Computed values

PET-MAD-S 1.6 (machine-learned potential) run on triclinic In2Ga3AsN4 (P1), +2.4% uniaxial strain along [001] finished: volume = 15 Å³ per atom
rev-vdW-DF2 run on monoclinic AlBAs2 (C2/m) finished: volume = 18 Å³ per atom
PET-OMat-S (machine-learned potential) run on rhombohedral TaCu (R-3m) finished: volume = 16 Å³ per atom
PBE+U run on hexagonal Zn2InCrO5 (P63/mmc) finished: volume = 12 Å³ per atom
DFT (PBE) run on trigonal Ga2AlPAs2 (P3m1), -1% biaxial strain in the (0001) plane finished: volume = 22 Å³ per atom
r2SCAN meta-GGA run on A15 Nb3Ge, -2% biaxial strain in the (110) plane finished: volume = 17 Å³ per atom [measured: unstrained Nb3Ge (Pm-3n): volume 17.25 Å³/atom (diffraction)]
DFT (PBEsol) run on In3Ga3N4As2 (P3m1) finished: volume = 17 Å³ per atom
CHGNet 0.3.0 (machine-learned potential) run on tetragonal Mg2SSe (P-4m2), +1% uniaxial strain along [110] finished: volume = 25 Å³ per atom